Computed values

Crystal	Space group	System	Functional	Remark	Result
monoclinic Ni8Co2Ge	C2/m	(112) surface plane	r²SCAN	on (112), nearest to Co and Ni	r2SCAN final-state (FS) energy of CH4 split into neighbouring adsorbates -0.24 eV
TiAl4C4	P-3m1	-	r²SCAN	-	shear elastic modulus 125 GPa; elastic modulus 306 GPa
monoclinic Al2Ga4O9	C2/m	-	HSE	-	calculated lowest direct bandgap 4.61 eV; calculated energy gap including spin-orbit interaction 4.41 eV; crystal density 5.21 g cm⁻³; energy relative to the most stable decomposition products 15 meV per atom
wolframite-type NiMoO4	P2/c	-	r²SCAN	-	average volume per atom 10.5 Å³ per atom
tetragonal SrLi4O	P4/nmm	-	r²SCAN	-	ΔHf -0.97 eV/atom
rhombohedral Ga10Ir2La5SrBa2	R-3m	-	r²SCAN+rVV10	-	average surface energy of the equilibrium crystal shape 0.74 J m-2; percentage area of the main crystallographic form in the equilibrium habit 54 %; flatness of the equilibrium crystal shape 2.42; equilibrium crystal shape (ECS) elongation 1; Wulff shape sphericity Ψ 0.80; formation energy at a particle size of 5 nm -0.493 eV/atom
Mn2ThU7N16	P4/mmm	-	HSE	-	calculated bandgap energy 0.00 eV
Mg5SeS4	R3m	-	r²SCAN	-	incompressibility 76 GPa
trigonal V2PbO7	P-31c	element: O, face: (1 0 0)	r²SCAN	-	O vacancy formation energy E_vac at the surface 1.28 eV
Sr12PbBi5PtSc5O36	P1	-	r²SCANh	-	calculated energy gap including spin-orbit interaction 1.72 eV; crystal density 6.70 g cm⁻³; energy relative to the most stable decomposition products 0 meV per atom
hexagonal SnCuLa3S7	P6_3	-	r²SCAN	-	average volume per atom 23.7 Å³ per atom
tetragonal ordered Sn0.25Ge0.25Si0.5	I-42d	-	r²SCAN+rVV10	-	incompressibility 75 GPa
trigonal Ga3AuRh	P3m1	-	r²SCAN	-	shear elastic modulus 43 GPa; elastic modulus 116 GPa
trigonal Zn2Hf2N	P-3m1	-	r²SCAN	-	magnetic moment 0.00 μ_B/atom
AcVO4	Pnma	(211) surface	r²SCAN+rVV10	perhaps lowered by a distortion	surface energy 0.81 J m-2
Gd2MoO6	C2/c	-	r²SCAN+rVV10	-	shear elastic modulus 57 GPa; elastic modulus 148 GPa
monoclinic N4H16KMgZn6In2F21	C2	(100) surface plane	r²SCAN	-	E_vac − E_VBM 6.12 eV
tetragonal GaPt8As	P4/m	(201) surface plane	r²SCAN+rVV10	-	surface energy 1.32 J m-2
rhombohedral Zn4CuLaSr3Na2Si5	R3m	-	r²SCAN+rVV10	-	average volume per atom 22.3 Å³ per atom
cubic HfMgCa3Si3O12	Ia-3	-	PBEsol ΔSCF, scaled to measurement	-	estimated lowest 4f→5d absorption energy of Ce³⁺ 2.68 eV
Dy5Ga3O12	Ia-3d	-	HSE	4f levels left out	calculated bandgap energy 4.95 eV
B20 cobalt monosilicide	-	compare: mixture	LDA against the same mixture relaxed again	-	energy above the competing phase assemblage in the local-density approximation -148 meV per atom
hexagonal B5C6N5	P-6m2	-	r²SCAN+rVV10	-	incompressibility 153 GPa
tetragonal AuCu4Ca5N5	P4_2/m	-	r²SCAN	-	incompressibility 102 GPa
triclinic SnAl3GaIn3Zn3SbN12	P1	-	r²SCAN+rVV10	-	crystal density 6.01 g cm⁻³; atomization energy per atom 4.32 eV/atom
ZnAl3SnAs5	C222	-	r²SCAN	-	ΔHf -0.44 eV/atom
monoclinic Zn24Se6S17	Pm	-	r²SCAN	-	shear elastic modulus 33 GPa; elastic modulus 85 GPa
tetragonal Au4Y	I4/m	(231) surface plane	r²SCAN	-	WF 4.48 eV
monoclinic Al4Re7Mo	P2/m	-	r²SCAN	-	mean formation energy of a set of vacancies 2.60 eV
trigonal SnAg2RaS4	P3_121	-	r²SCAN	another defect is cheaper	minimum swap energy ΔE_swap over pairs of unlike atoms 2.47 eV
rhombohedral Pt5Ir3P3	R3m	-	r²SCAN	-	shear elastic modulus 71 GPa; elastic modulus 194 GPa
monoclinic Li2H3IO6	P2_1/m	-	r²SCAN+rVV10	-	ΔHf -1.16 eV/atom